formula & symmetry & system & theory & remark & result & experiment \\
\hline
ScHfFe4 & F-43m, cubic & (110)-plane biaxial strain: +1.5% & PET-OMat-S (machine-learned potential) & - & cell volume per atom 14.3 Å3/atom & - \\
ScGaN2 & Cm, monoclinic & ε_biax = -2.25% in the (001) plane, all other strains zero & DFT-LDA & - & calculated E_gap 1.91 eV & - \\
W3ReO12 & Cm, monoclinic & pressurized to 5 GPa & PET-MAD-S 1.6 (machine-learned potential) & - & cell volume per atom 13.3 Å3/atom & - \\
Mg3SeTe2 & P3m1, trigonal & ε_biax = +1% in the (0001) plane, all other strains zero & DFT (PBEsol) & - & wavenumber of the lowest-lying optical phonon at the Brillouin zone centre (negative if imaginary) 34.24 cm⁻¹; average high-frequency dielectric constant 5.388; isotropically averaged refractive index n(λ → ∞) 2.321 & - \\
Ge7Sn & P3m1, trigonal & (0001)-plane biaxial strain: +1% & DFT (PBEsol) & - & calculated E_gap 0.00 eV & Ge7Sn (alloy, Fd-3m): band gap = 0.44 eV (film, 295 K, micro-photoluminescence peak of the direct band-edge emission) \\
ZnCo2S4 & Fd-3m & - & DFT (PBEsol) & - & average electron effective mass 0.62 m₀ & - \\
Si2GeSn & P-4m2 & -3% uniaxial strain along [001] & DFT-LDA & doubtful: the gap is so narrow that the bands may be crossed or inverted & calculated E_gap 0.03 eV & - \\
Sn4SSe3 & P4/mmm, tetragonal & with the lattice vectors of Pb4SSe3 & PET-OMAD-S (machine-learned potential) & - & wavenumber of the lowest-lying optical phonon at the Brillouin zone centre (negative if imaginary) -91.72 cm⁻¹ & - \\
LaTaO4 & P-4m2 & - & DFT (PBEsol) & - & crystal density 8.621 g/cm3; ⟨dNN⟩ 2.162 angstrom; lattice parameter a 3.606 angstrom; unit cell dimension c 5.685 angstrom; mean bond length between the La site and its 4 nearest neighbours 2.290 angstrom & - \\
Li2TaNbO6 & R3, rhombohedral & uniaxial strain ε = -1.5% along [0001] & DFT (PBEsol) & - & average transverse strain 0.437 % & - \\
Al4B4N7P & Pmm2 & - & HSE06@PBE & - & calculated lowest direct band-gap energy E_dir 2.698 eV & - \\
CeYIr6B4 & P6/mmm, hexagonal & - & DFT (PBE) & - & net spin moment 0.02 μB per atom & - \\